Simulation summary

| compound | space group | system | observed | method | remark | result |
|---|---|---|---|---|---|---|
| TiNb$_{3}$Ru$_{4}$ | No. 123 | -3.6% biaxial strain in the (001) plane | - | GGA-PBE | - | unit-cell parameter a 6.132 Å; unit-cell parameter c 3.302 Å; volumetric mass density 9.774 g cm⁻³; avg. NN distance r$_{NN}$ 2.708 Å; shortest Nb–neighbor distance in the first coordination shell 2.725 Å; d$_{max}$ from Nb to its first coordination shell 3.302 Å |
| Cs$_{2}$TeSe$_{2}$ | No. 36 | +1.6% uniaxial strain along [010] | - | GGA-PBE | - | d$_{max}$ from Cs to its first coordination shell 4.271 Å; average lateral strain -0.471 % |
| LaNiLi | No. 189 | -3.6% uniaxial strain along [0001] | - | r²SCAN | - | density of states within about 0.2 eV of the Fermi energy 0.601 states/eV per atom |
| Cs3BiSbI9 | P3m1 | on the lattice of Cs3BiSbBr9 | - | HSE06@PBE | - | calculated E$_{g}$ (direct) 1.945 eV |
| In$_{3}$GaSe$_{4}$ | No. 156 | - | - | PET-OMAD-S+D3(BJ) (machine-learned potential) | without LO-TO splitting | ω$_{max}$(Γ) 261 cm^-1 |
| fluorite-type nickel disilicide | - | -2% uniaxial strain along [110] | unstrained NiSi2 (Fm-3m): volume = 13.17 Å³/atom (diffraction) | GGA-PBEsol | - | mean atomic volume 13.0 Å³ per atom |
| Pb$_{2}$ZrSnO$_{6}$ | No. 160 | - | - | LDA | - | mean atomic volume 13.7 Å³ per atom |
| hexagonal diamond elemental silicon | No. 194 | +1% biaxial strain in the (10-10) plane, other dimensions held | unstrained Si (4-layer polytype, P63/mmc): highest zone-centre phonon = 516 cm⁻¹ (powder, Raman at room temperature) | LAK | without LO-TO splitting | ω$_{max}$(Γ) 515 cm^-1 |
| InGa$_{2}$AlP$_{4}$ | No. 6 | -1% uniaxial strain along [001] | - | GGA-PBE | - | directionally averaged hole effective mass (harmonic mean) 0.268 m0; strain energy 0.848 meV/atom; σ (uniaxial, tension positive) -1.161 GPa |
| HfSSe | No. 156 | - | - | optB88-vdW | - | lowest Γ-point phonon frequency excluding acoustic modes (imaginary reported as negative) 102.5 cm^-1 |
| fluorite calcium difluoride | - | - | bulk modulus = 86.3 GPa (isothermal) | GGA-PBEsol | - | incompressibility 84 GPa |
| Be4Se3S | P-43m | -2% biaxial strain in the (111) plane | - | GFN1-xTB (tight binding) | - | strain energy 10.10 meV/atom; average in-plane stress (tensile positive) -5.147 GPa |
| Ga5SbAs6 | Pmm2 | - | - | GGA-PBEsol | - | density of states within about 0.4 eV of the Fermi energy 0.205 states/eV per atom |
| Ti$_{2}$PtAg | No. 123 | - | - | SCAN | - | density of states within about 0.2 eV of the Fermi energy 1.196 states/eV per atom |
| V2H | I41/amd | -1% biaxial strain in the (100) plane | - | GGA-PBE | - | mean atomic volume 9.5 Å³ per atom |
| KPtFeF5 | Imma | - | - | PBE+U | - | mean atomic volume 16.2 Å³ per atom |